- trigonal Ba₃NiTa₂O₉ [No. 164]: PBE+U heat of formation -3.08 eV atom⁻¹
- YGa [Cmcm]: DFT (LDA) net spin moment 0.00 μ_B/atom
- orthorhombic InBr [No. 63], using the r2SCAN-rVV10 relaxed structure: r2SCAN with spin-orbit coupling (remark: by independent particles and with the shift to HSE06's gap, at long wavelengths) optical refractive index 2.72, Δn 0.320
- cubic Co₃O₄: r2SCAN+rVV10 lattice parameter a 8.023 Å [measured: a = 8.07 Å (spinel)]
- tetragonal Sr₂ZnSn₂OS₆ [No. 113]: optB88-vdW atomic volume 25.0 A^3/atom
- EuZn2P2 [P-3m1]: RPBE atomic volume 20.6 A^3/atom
- orthorhombic YTe₃ [No. 63]: HSE06+D3 heat of formation -1.14 eV atom⁻¹
- chalcostibite CuSbS₂ [No. 62]: vdW-DF-cx computed Eg (direct) 0.95 eV [measured: smallest direct gap = 1.45 eV (powder, diffuse reflectance)]
- Mo2C [Pbcn]: revPBE+D3 heat of formation -0.15 eV atom⁻¹ [measured: formation enthalpy = -52.3 kJ/mol (orthorhombic, 298 K)]
- monoclinic Ca₄GdO(BO₃)₃ [No. 8]: r2SCAN+D4 atomic volume 12.4 A^3/atom [measured: volume = 12.49 Å³/atom (diffraction)]
- monoclinic Ba₂B₆O₉(OH)₄ [No. 4]: revPBE+D3 heat of formation -2.23 eV atom⁻¹
- BaMn2As2 [I4/mmm]: PBE0 heat of formation -1.01 eV atom⁻¹